Computed values

When SiO2 (P3221) is measured, the volume is 12.56 Å³/atom (298 K, diffraction). Within DFT-PBEsol, alpha-quartz SiO2 in No. 154 is found to have an average volume per atom of 12.8 Å^3/atom.

Within r2SCAN+D4, YbGe2As2 in No. 166 is found to have an average volume per atom of 21.8 Å^3/atom.

Nb2Si in No. 62 was studied in DFT-r2SCAN, where its average volume per atom equals 16.5 Å^3/atom.

SrThSb in I4/mmm was studied in r2SCAN+rVV10, where its average volume per atom equals 33.4 Å^3/atom.

Within DFT-r2SCAN, NiCu3 in No. 65 is found to have an average volume per atom of 11.2 Å^3/atom.

Within DFT-r2SCAN, Zr2NbVSi2 in No. 115 is found to have an average volume per atom of 17.2 Å^3/atom.

Pd3Zn23 in No. 6 was studied in DFT-r2SCAN, where its average volume per atom equals 14.0 Å^3/atom.

Within DFT-r2SCAN, YRu2Si2 in P4/nmm is found to have an average volume per atom of 16.6 Å^3/atom.

Within r2SCAN+rVV10, AgCuGaBS4 in No. 7 is found to have an average volume per atom of 17.2 Å^3/atom.

Within DFT-r2SCAN, antiperovskite Mg3SbN is found to have an average volume per atom of 16.3 Å^3/atom.

Within DFT-r2SCAN, CdIr2Se4 in No. 227 is found to have an average volume per atom of 22.0 Å^3/atom.

Sr9Ta5TeO24 in No. 1 was studied in DFT-HSE06, where its average volume per atom equals 15.7 Å^3/atom.

Experimentally, SeO3 (P-421c) has a volume of 15.32 Å³/atom (diffraction). SeO3 in No. 167 was studied in r2SCAN+rVV10, where its average volume per atom equals 9.4 Å^3/atom.

Within DFT-r2SCAN, Ga3Zr8Si5Te8 in No. 6 is found to have an average volume per atom of 23.4 Å^3/atom.

Within r2SCAN+rVV10, HgSCl in No. 12 is found to have an average volume per atom of 22.9 Å^3/atom.

GeSi2Te4SeS in I212121 was studied in r2SCAN+rVV10, where its average volume per atom equals 30.1 Å^3/atom.

Zn3OsW4O16 in No. 13 was studied in r2SCAN+U, where its average volume per atom equals 11.0 Å^3/atom.

Within r2SCAN0, Ca7GeTe8F48 in No. 160 is found to have an average volume per atom of 18.4 Å^3/atom.

Within r2SCAN+rVV10, Rb2Si4O9 in No. 176 is found to have an average volume per atom of 12.4 Å^3/atom.

V7Te in Fd-3m was studied in DFT-r2SCAN, where its average volume per atom equals 14.0 Å^3/atom.

Mg3W2O10 in No. 15 was studied in r2SCAN+U, where its average volume per atom equals 11.2 Å^3/atom.

Pr2CoRu3Si4 in P-4m2 was studied in DFT-r2SCAN, where its average volume per atom equals 17.0 Å^3/atom.

La3Bi2Se in P-3m1 was studied in r2SCAN+rVV10, where its average volume per atom equals 33.5 Å^3/atom.

As measured, CuMoO4 (P-1) has a volume of 11.13 Å³/atom (diffraction). Within r2SCAN+U+rVV10, CuMoO4 in No. 12 is found to have an average volume per atom of 12.6 Å^3/atom.